First-principles data

Task: estimate the DFT-r2SCAN result for Cr2B3 (Cmcm).
Answer: mean density of states in a window of roughly ±0.4 eV centred on E_F 0.588 states/eV per atom

Task: estimate the MACE-MPA-0 (machine-learned potential) result for hcp Y (P63/mmc).
Answer: mean atomic volume 32.4 Å³ per atom
In the lab, it shows a volume of 33.18 Å³/atom (diffraction).

Q: What does EAM (force field) give for CoNiFeCu (Pmm2) (1 + 1 superlattice)?
A: The bulk elastic modulus is 140 GPa.

Q: What does rVV10 give for NbPtSe3Te (P3m1)?
A: The calculated band gap E_g is 0.00 eV.

Task: estimate the TASK result for ReSSe (F-43m).
Answer: orientationally averaged effective hole mass (harmonic average) 0.512 m0

Task: estimate the r²SCAN-L result for a sheet of InGaSSe2 (two layers, parallel, Se over Se) (remark: doubtful: the k-mesh, or the interpolation on it, may be too coarse).
Answer: work function 3.97 eV

Task: estimate the PET-OMat-S (machine-learned potential) result for NiRuAl3 (Cmme) (2 + 2 superlattice).
Answer: mean atomic volume 13.4 Å³ per atom

Task: estimate the DFT-r2SCAN result for AuAg (R-3m).
Answer: calculated band gap E_g 0.00 eV

Task: estimate the rSCAN result for ZrSnS2Te2 (Cc).
Answer: calculated band gap E_g 0.00 eV

Task: estimate the DFT-PBEsol result for LiAuSe (Cmcm) (remark: doubtful: it relaxed to a cell whose proportions differ from the given one's by over 8%).
Answer: orientationally averaged effective hole mass (harmonic average) 0.392 m0

Q: What does vdW-DF-cx give for RuCoCuAl (P4mm)?
A: The mean density of states in a window of roughly ±0.4 eV centred on E_F is 1.187 states/eV per atom, the degree of spin polarisation around E_F is -24.29 % and the maximum spin magnetic moment on a single atom is 0.865 μ_B.

Q: What does DFT-PBEsol give for Ta2Co3Ru (R-3m)?
A: The length of lattice vector a is 4.739 angstrom, the lattice parameter c is 11.97 angstrom, the crystal density is 13.68 g/cm3, the ⟨d_NN⟩ is 2.515 angstrom and the mean bond length at the Ta site for 16-fold coordination is 2.839 angstrom.

Task: estimate the r²SCAN+rVV10 result for CsTlNiSe2 (Imm2) (remark: doubtful).
Answer: orientationally averaged effective hole mass (harmonic average) 1.293 m0

Task: estimate the DFT-PBEsol result for L1₁-ordered PtCu.
Answer: mean atomic volume 13.4 Å³ per atom

Q: What does DFT-r2SCAN give for MnZnMo2O8 (P2) (1 + 1 superlattice)?
A: The effective mass of electrons is 1.40 m0.

Q: What does rev-vdW-DF2 give for an atomically thin sheet of ordered InSe0.5S0.5 (remark: doubtful)?
A: The ionization energy is 6.26 eV.